Computed values

Compound & Symmetry & Case & Method & Remark & Result & lab value \\
\hline
yttrium aluminum nitride (Y$_3$AlN$_4$) & R$\bar{3}$m, #166 & - & DFT-PBEsol & - & frequency of the lowest Γ-point optical mode (negative values denote imaginary frequencies) 102.2 cm⁻¹ & - \\
4H-SiC & - & +1.6% biaxial strain in the (11-20) plane, other dimensions held & PBE+rVV10L & - & orientationally averaged effective hole mass (harmonic average) 0.663 mₑ & unstrained SiC (4H, P63mc): hole mass = 1 m_e (300 K) \\
InAlAsSb & P3m1, #156 & on the lattice of InAlPSb & PBE+D3(BJ) & - & C33 130.2 GPa; C44 19.84 GPa; ν$_H$ 0.329; isotropic aggregate V$_P$ 4.474 km/s; isotropic aggregate V$_S$ 2.260 km/s; Debye temperature derived from elastic moduli 250.0 K & - \\
cubic LaCoO$_3$ & - & at 10 GPa & DFT-PBEsol & doubtful & largest local magnetic moment (spin contribution) 1.271 Bohr magnetons & - \\
TaWCo$_6$ intermetallic & P$\bar{6}$m2, #187 & -1% biaxial strain in the (10-10) plane & DFT-PBE & - & V/N 11.6 A^3/atom & - \\
Pb4AlGa3Si4H4 & P3m1 & - & optB88-vdW & - & density of states within about 0.4 eV of the Fermi energy 0.178 states/eV per atom & - \\
cobalt manganese telluride (CoMnTe$_2$) & P$\bar{3}$m1, #164 & - & WC & - & density of states within about 0.2 eV of the Fermi energy 0.774 states/eV per atom; average electron speed at the Fermi level 3.214 10⁵ m/s; spin polarization ratio near the Fermi energy -6.48 %; largest local magnetic moment (spin contribution) 3.113 Bohr magnetons & - \\
Ag$_2$In$_2$SeS$_3$ & C2, #5 & - & DFT (r2SCAN) & - & ΔE$_f$ -0.58 eV atom⁻¹ & - \\
ScGaAlN3 & P3m1 & on the lattice of ScInAlN3 & PBE0 & - & calculated minimum direct band gap 3.906 eV & - \\
W & Im-3m & - & DFT (LDA) & - & density of states within about 0.2 eV of the Fermi energy 0.474 states/eV per atom; average electron speed at the Fermi level 8.344 10⁵ m/s; polycrystalline shear modulus in the Voigt-Reuss-Hill approximation 156.9 GPa; polycrystalline Young's modulus (Hill) 407.3 GPa; C11 560.2 GPa; C12 223.2 GPa & shear modulus = 160 GPa (298 K, annealed), Young's modulus = 400 GPa (bcc), C11 = 523.5 GPa (295 K, ultrasonic interferometry), C12 = 198 GPa (bcc, single crystal, 298 K) \\
PtV2Nb2O9 & Cmc21 & - & PBE+U & - & ΔE$_f$ -2.30 eV atom⁻¹ & - \\
hafnium titanium silicide (HfTi$_7$Si$_8$) & Pm, #6 & +0.5% uniaxial strain along [010] & DFT-PBEsol & - & density of states within about 0.4 eV of the Fermi energy 0.387 states/eV per atom; energy relative to the unstrained structure 0.192 meV per atom; uniaxial normal stress (compression negative) 1.042 GPa & - \\
L12 TiNi3 & Pm-3m & - & DFT (r2SCAN) & - & V/N 11.4 A^3/atom & TiNi3 (P63/mmc): volume = 11.67 Å³/atom (diffraction) \\
scandium tantalum oxide (ScTaO$_4$) & P$\bar{4}$m2, #115 & on the lattice of AlTaO4 & PBE+U & - & calculated minimum direct band gap 3.019 eV & - \\
In5NAs4 & R3m & - & DFT (LDA) & - & calculated band gap E$_g$ 0.00 eV & - \\
GaSBr & Pmmn & - & DFT (r2SCAN) & doubtful: it includes the strain energy of another functional's geometry & ΔE$_f$ -0.83 eV atom⁻¹ & - \\
tungsten sulfide (WS$_3$) & P$\bar{4}$2$_1$m, #113 & - & PBE+D3(BJ) & - & ΔE$_f$ -0.22 eV atom⁻¹ & - \\
silver antimonide (Ag$_3$Sb) & Pmmn, #59 & +3% biaxial strain in the (010) plane & DFT-PBEsol & - & a-axis length 4.941 Å; b 5.743 Å; unit cell dimension c 5.409 Å; ρ 9.636 g/cm³; avg. NN distance r$_{NN}$ 2.865 Å; shortest Sb–X distance (X in the first shell) 2.873 Å & Ag3Sb (Pmmn): a = 4.85, b = 5.99, c = 5.24 Å (diffraction, on the paper's own axes); unstrained Ag3Sb (dyscrasite): density = 9.75 g/cm³ (calculated from measured cell, X-ray cell) \\
Ga$_4$PAs$_3$ & Pc, #7 & +3% biaxial strain in the (010) plane & DFT-PBEsol & - & energy relative to the unstrained structure 18.33 meV per atom; half-trace of the in-plane stress tensor (compression negative) 4.396 GPa & - \\
wurtzite ZnS & P63mc & +2.4% shear strain between [11-20] and [1-100] & DFT-PBE & - & energy relative to the unstrained structure 1.104 meV per atom; τ$_{shear}$ 0.762 GPa & - \\
GeSn$_5$ & P3m1, #156 & -4.5% uniaxial strain along [0001], other dimensions held & GFN1-xTB (tight binding) & - & energy relative to the unstrained structure 17.09 meV per atom; uniaxial normal stress (compression negative) -3.874 GPa & - \\
hafnium titanium niobium nitride (HfTi$_3$NbN$_5$) & R3m, #160 & +1% biaxial strain in the (0001) plane & DFT (LDA) & - & calculated band gap E$_g$ 0.00 eV & - \\
cadmium zinc sulfide (CdZnS$_2$) & P3m1, #156 & on the lattice of CdZnSe2 & PW91 & - & calculated minimum direct band gap 1.045 eV & - \\
4H-Si & P63/mmc & - & PBE0 & - & calculated minimum direct band gap 2.695 eV & Si (Fd-3m): smallest direct gap = 3.4 eV (298 K, at Γ) \\
NbSSe & P-3m1 & - & DFT (r2SCAN) & - & density of states within about 0.2 eV of the Fermi energy 0.854 states/eV per atom & - \\
TiTeSe$_4$ & Cmmm, #65 & at 1.5 GPa & DFT-PBEsol & - & V/N 24.9 A^3/atom & - \\
GdGaO3 & R3c & - & DFT-PBEsol & - & calculated band gap E$_g$ 3.18 eV & - \\
ZrTiSe4 & P-4m2 & - & DFT-PBE & doubtful: the gap is so narrow that the bands may be crossed or inverted & calculated band gap E$_g$ 0.04 eV & - \\
ZrAgZnC2 & I-4m2 & - & DFT (r2SCAN) & - & density of states within about 0.2 eV of the Fermi energy 0.406 states/eV per atom & - \\
Mg3PdNi8 & P-4m2 & - & SevenNet-l3i5 (machine-learned potential) & - & V/N 13.0 A^3/atom & - \\
w-BN & - & - & PET-OMat-S (machine-learned potential) & - & V/N 6.0 A^3/atom & BN (F-43m): volume = 5.91 Å³/atom (diffraction) \\
Ru$_4$GeSi$_3$ & R3, #146 & - & MACE-MPA-0 (machine-learned potential) & - & C44 97.09 GPa & - \\